Calculated properties

crystal; space group; system; method; remark; result; expt.
CaO₃Ti; R3̄, No. 148; (21̄1̄3) surface plane; r²SCAN; -; surface energy γ 0.98 J m⁻²; -
Lu₆NaPt₇; R3̄, No. 148; (145̄0) surface plane; r²SCAN; -; surface energy γ 1.21 J m⁻²; -
Co₈Li₃Si₈Ti₃V₅; Pmm2, No. 25; (142) surface plane, no spin; r²SCAN; may be polar; surface energy γ 2.56 J m⁻²; -
La₂NaS₃; P3̄m1, No. 164; -; r²SCAN; -; ΔEf -2.21 eV/atom; -
C₁₂Cs₄O₆Zr₁₅; P3̄, No. 147; -; r2SCAN+rVV10; -; volume 23.8 Å³/atom; -
NiTeO3; Pnma; -; HSE06; -; ΔEf -1.14 eV/atom; -
Al₂O₉V₄; P3̄c1, No. 165; -; HSE06; -; calculated smallest valence-to-conduction band separation at the same k-point 2.22 eV; -
Cu₂S₂Se₂SiZn; C2, No. 5; -; HSE06; -; calculated smallest valence-to-conduction band separation at the same k-point 2.06 eV; -
argutite (GeO₂); -; -; HSE06; -; calculated band gap 3.65 eV; optical gap = 5.35 eV (rutile, direct-allowed transition)
AlTaZn₂; P4/mmm, No. 123; (221) surface plane; r²SCAN; -; WF 4.42 eV; -
P₃SV₄; P6₃/mmc, No. 194; (101̄0) surface plane; PET-MAD, on structures that it relaxed and DFT didn't; on the PS side of (10−10), next to P and V; "activation energy for dissociative chemisorption of H₂(g) (ML potential energies and geometries) 0.25 eV; H₂ dissociation barrier from the adsorbed state, with energies and relaxed structures from a machine-learned interatomic potential 0.45 eV; transition-state energy for H₂ dissociation (MLIP energies and geometries) 0.25 eV; MLIP energy of adjacent coadsorbed H₂ fragments (MLIP-relaxed structures) -0.45 eV"; -
SrNiO2; Pmmm; -; r2SCAN+U; -; ΔEf -1.99 eV/atom; -
Ba2CdHfO5; Pnma; -; r²SCAN; -; "shear elastic modulus 52 GPa; modulus of elasticity 134 GPa"; -
inverse Heusler Fe₂NiSi; -; (110) surface plane; RPBE; -; "C adsorption energy (RPBE) 1.63 eV; O adsorption energy (RPBE) -0.22 eV; RPBE adsorption energy difference E_ads(C) − E_ads(O) 1.85 eV"; -
HZr₄; P3m1, No. 156; -; r²SCAN; the magnetic order is undecided; net spin moment 0.06 μB per atom; -
Al₃O₆V; P1̄, No. 2; -; r2SCAN+U; -; "shear elastic modulus 92 GPa; modulus of elasticity 239 GPa"; -
Ca₂P₂Se₆; R3̄, No. 148; -; HSE06; -; "calculated smallest valence-to-conduction band separation at the same k-point 3.44 eV; bandgap calculated with spin–orbit coupling (SOC) 3.39 eV; crystallographic density Dx 3.39 g/cm³; energy above the convex hull of competing phases 20 meV per atom"; -
Ca₂Fe₂KLa₂O₁₂SbTi; P2₁, No. 4; -; r²SCAN; -; ΔEf -2.67 eV/atom; -
InLaSe; P4/nmm, No. 129; -; r2SCAN+rVV10; -; "shear elastic modulus 17 GPa; modulus of elasticity 45 GPa"; -
CsRbAu; R3m; -; r2SCAN+rVV10; -; ΔEf -0.14 eV/atom; -
A15 Fe; Pm-3n; double counting: fixed, kelvin: 600; r2SCAN+DMFT at 600 K with a fixed double counting, paramagnetic; -; "paramagnetic DMFT band gap 0.0 eV; largest PM-state long-lived site magnetic moment along one axis calculated with DMFT 1.63 Bohr magnetons; maximum DMFT instantaneous local moment √⟨m_z²⟩ 2.31 Bohr magnetons"; Fe (Im-3m): band gap = 0 eV (a metal, no gap)
antiperovskite BiNSr₃; -; -; HSE06; -; "HSE06 hole complexity factor 1.7; HSE06 hole effective mass along the lightest direction 0.18 m₀; largest eigenvalue of the HSE06 hole effective mass tensor 0.18 m₀; smallest HSE06-calculated vertical energy distance from the hole band to the next band near the VB edge 0.00 eV; assured HSE06 complexity factor for holes 1.7; assured m*_DOS,h (HSE06) 0.26 m₀"; -
MgO₆SrTaY; P2₁, No. 4; -; r²SCAN; -; calculated band gap 4.90 eV; -
Nb2Mo2C3; C2/m; -; r²SCAN; -; volume 12.1 Å³/atom; -